Computed values

With DFT-r2SCAN, we obtain for PaSeSi (space group P4/nmm, #129) a volume per atom of 21.6 Å³/atom.
With DFT-r2SCAN, we obtain for CaF2LaO4Ta (space group C2/c, #15) a volume per atom of 14.5 Å³/atom.
With r2SCAN+rVV10, we obtain for Bi2O3 (bismuth(III) oxide) (space group Pnma, #62) a volume per atom of 16.5 Å³/atom. In experiments on Bi2O3 (P-421c), the volume is 16.91 Å³/atom (diffraction).
With DFT-r2SCAN, we obtain for marcasite iron ditelluride a volume per atom of 21.2 Å³/atom. When it is measured, the volume is 21.44 Å³/atom (diffraction).
Calculations on BaMnO5Y2 (space group Pnma, #62) with r2SCAN+U yield a volume per atom of 14.2 Å³/atom.
Calculations on Eu3Sc4O9 (space group R3) with DFT-r2SCAN yield a volume per atom of 13.5 Å³/atom.
With DFT-r2SCAN, we obtain for Ba4In2O8Pd (space group I4/mmm, #139) a volume per atom of 16.9 Å³/atom.
Calculations on SnClF3 (space group I41/a) with DFT-r2SCAN yield a volume per atom of 19.0 Å³/atom.
Calculations on Sr2CaMoO6 (space group P21/c) with DFT-r2SCAN yield a volume per atom of 13.8 Å³/atom. Experiment gives Sr2CaMoO6 (P21/c) a volume of 13.79 Å³/atom (diffraction).
Calculations on As2O5Si (space group P21, #4) with HSEsol yield a volume per atom of 15.0 Å³/atom.
With DFT-r2SCAN, we obtain for Fe13Si3 (space group Pm-3m, #221) a volume per atom of 11.3 Å³/atom.
With DFT-r2SCAN, we obtain for Sc2TaCO2 (space group P63/mmc) a volume per atom of 11.6 Å³/atom.